Simulation summary

## TiMoN in R3m
LDA results
density of states N(E) averaged over approximately EF ± 0.2 eV: 0.552 states/eV per atom
average vF: 3.802 10⁵ m/s

## RbCuAlN2 in No. 115, biaxial ε∥ = +1.5%, (001) plane
PET-OMat-S (machine-learned potential) results
strain energy Es: 3.412 meV/atom
mean in-plane stress σ∥ (positive = tensile): 2.012 GPa

## InGa2Al2P5 in No. 8
GFN1-xTB (tight binding) results
remark: without LO-TO splitting
highest Γ-point phonon frequency: 400 1/cm

## MoS2, 2D form
PBE results
remark: without LO-TO splitting
highest Γ-point phonon frequency: 458 1/cm

## MnMoO4 in No. 65, biaxial ε∥ = -0.5%, (010) plane
LDA results
density of states N(E) averaged over approximately EF ± 0.2 eV: 0.495 states/eV per atom
spin polarisation in the vicinity of the Fermi level: -44.31 %
maximum local spin moment: 2.119 Bohr magnetons
strain energy Es: 1.216 meV/atom
mean in-plane stress σ∥ (positive = tensile): -3.582 GPa

## Ti3W2VN6 in Amm2, at 4 GPa
PBE results
largest N–ligand distance in the first coordination shell: 2.173 Å
dilatation ΔV/V: -1.270 %

## TiSiC2 in No. 156, P3m1 ordered phase, 12% dissimilar pairs
PBE results
energy per atom referenced to the P63mc atomic arrangement: -77.34 meV/atom

## rock-salt GaAs in No. 225
PW91 results
remark: without LO-TO splitting
highest Γ-point phonon frequency: 104 1/cm
lab value: GaAs (F-43m): highest zone-centre phonon 267.5 cm⁻¹ (zone-centre TO phonon)